Simulation summary

- Ir (Fm-3m, cubic), (301) surface, non-reconstructed, misoriented from the (100) plane: LDA on rescaled PBEsol geometries (remark: not checked against measurements) work function 5.49 eV; vs observed: Ir (fcc, Fm-3m): work function 5.27 eV
- copper (100) surface: RPBE work function 4.31 eV
- AlRh (Pm-3m, cubic), (111) surface, outer planes as cut: Al/Rh/Al/Rh at depths of 0.0/0.9/1.7/2.6 Å: optB88-vdW//rev-vdW-DF2 (remark: not checked against measurements) work function 4.63 eV
- Rh (Fm-3m), (331) surface, unreconstructed, vicinal to (111): DFT (PBEsol) (remark: not checked against measurements) work function 4.87 eV; vs observed: Rh (fcc, Fm-3m): work function 4.8 eV (photoelectric)
- AlNi (Pm-3m, cubic), (501) surface, off-axis (100) (Al termination), non-reconstructed, step termination of second-lowest PBEsol energy at midpoint μ, min. coordination 6 at Al, aluminum surplus of 0.5 atoms/period after accounting for bulk and terraces: RPBE on rescaled PBEsol geometries (remark: not checked against measurements) work function 3.99 eV; vs observed: AlNi (CsCl structure (B2), Pm-3m): work function 4.81 eV ((110) face, photoemission low-energy cutoff)
- VSi2 (P6222), (10-11) surface, outer planes as cut: VSi/V/VSi/Si at depths of 0.0/0.6/1.1/1.7 Å: optB88-vdW//rev-vdW-DF2 (remark: not checked against measurements) work function 4.29 eV; vs observed: VSi2 (P6222): work function 3.2 eV (298 K)
- Ag (Fm-3m), (111) surface, unreconstructed: DFT (PBEsol) (remark: not checked against measurements) work function 4.57 eV; vs observed: work function 4.5 eV (single crystal, (111) face, 298 K, UPS secondary electron cutoff)
- MoSi2 (I4/mmm), (112) surface, outer planes as cut: Si/Mo/Si/Si at depths of 0.0/0.6/1.3/2.0 Å, axes: 3.2 × 3.2 × 7.9 Å: RPBE//rev-vdW-DF2 (remark: not checked against measurements) work function 4.63 eV; vs observed: MoSi2 (I4/mmm): work function 4.5 eV